Simulation summary

Calculations on CdHg2Te3 (P3m1) with PBE0 (remark: doubtful: the run may have ended in a false, metastable or unconverged electronic or spin state) yield a computed energy band gap of 0.3 eV.
Experimentally, CdS (P63mc) has a band gap of 2.58 eV (at 1.3 K). Calculations on hexagonal cadmium sulphide with DFT (PBE) yield a computed energy band gap of 1.1 eV.